- hcp Au (space group P63/mmc): r²SCAN mass density 18.62 g/cc, mean NN distance 2.885 Å, unit cell dimension a 2.885 Å, cell length c 4.872 Å, mean distance between the gold site and the 12 closest atoms 2.918 Å [lab value: a = 2.9, c = 4.88 Å (diffraction); Au (fcc, Fm-3m): density 19.32 g/cm³ (273 K)]
- Sr$_2$CaB$_2$O$_6$ (space group C2/m, no. 12): r²SCAN mass density 4.006 g/cc, mean NN distance 1.687 Å, unit cell dimension a 9.280 Å, unit-cell edge length b 5.286 Å, cell length c 6.438 Å, β (conventional cell) 119.1 °
- MoWReS$_5$Te (space group Cm, no. 8): r2SCAN+D3(BJ) mass density 7.221 g/cc, mean NN distance 2.415 Å, unit cell dimension a 17.02 Å, unit-cell edge length b 3.198 Å, cell length c 6.610 Å, β (conventional cell) 105.4 °
- ordered Cs$_{0.75}$K$_{0.25}$AgO (space group P1, no. 1): r²SCAN mass density 4.468 g/cc, mean NN distance 2.321 Å, unit cell dimension a 6.296 Å, unit-cell edge length b 7.838 Å, cell length c 7.845 Å, first-shell ⟨d⟩ at the Ag site 2.048 Å
- TaMo$_2$AlB$_8$ (space group P6/mmm, no. 191): r²SCAN mass density 7.626 g/cc, mean NN distance 1.954 Å, unit cell dimension a 3.040 Å, cell length c 13.23 Å, mean distance between the molybdenum site and the 12 closest atoms 2.438 Å
- BaSrPBr (space group R3m): r²SCAN mass density 4.010 g/cc, mean NN distance 3.138 Å, unit cell dimension a 4.504 Å, cell length c 23.74 Å, mean distance between the phosphorus site and the 6 closest atoms 3.078 Å
- CsGeSe$_3$ (space group P$\bar{1}$, no. 2): r²SCAN mass density 4.258 g/cc, mean NN distance 2.605 Å, unit cell dimension a 7.027 Å, unit-cell edge length b 7.501 Å, cell length c 7.828 Å, mean distance between the germanium site and the 5 closest atoms 2.570 Å [lab value: CsGeSe3 (orthorhombic): density 4.319 g/cm³ (single crystal, calculated from X-ray cell)]
- ordered In$_{0.25}$Ga$_{0.5}$Al$_{0.25}$As (space group I$\bar{4}$, no. 82): r²SCAN mass density 5.005 g/cc, mean NN distance 2.478 Å, unit cell dimension a 5.783 Å, cell length c 11.53 Å, mean distance between the arsenic site and the 4 closest atoms 2.503 Å
- In$_4$Sb$_3$Bi (space group P$\bar{4}$3m, no. 215), biaxially strained by +1.5% in the (001) plane: r²SCAN mass density 5.874 g/cc, mean NN distance 2.867 Å, shortest In nearest-neighbour distance 2.861 Å, maximum first-shell In–neighbour separation r$_{max}$ 2.911 Å, ε$_⊥$ (normal to the (001) plane) -1.704 %
- Sc$_5$Co$_4$Ni (space group P4/mmm, no. 123), under uniaxial strain of +2.4% in the [100] direction: r²SCAN mass density 5.484 g/cc, mean NN distance 2.718 Å, shortest Co nearest-neighbour distance 2.698 Å, maximum first-shell Co–neighbour separation r$_{max}$ 2.762 Å, mean ε$_{trans}$ -0.513 %
- Ba$_2$IrH$_5$ (space group I4mm, no. 107): HSE06 mass density 5.987 g/cc, mean NN distance 1.981 Å, unit cell dimension a 5.630 Å, cell length c 8.258 Å, mean distance between the barium site and the 10 closest atoms 2.872 Å
- ZrVNbN$_3$ (space group P3m1, no. 156): r²SCAN mass density 7.332 g/cc, mean NN distance 2.165 Å, unit cell dimension a 3.106 Å, cell length c 7.511 Å, mean distance between the vanadium site and the 6 closest atoms 2.117 Å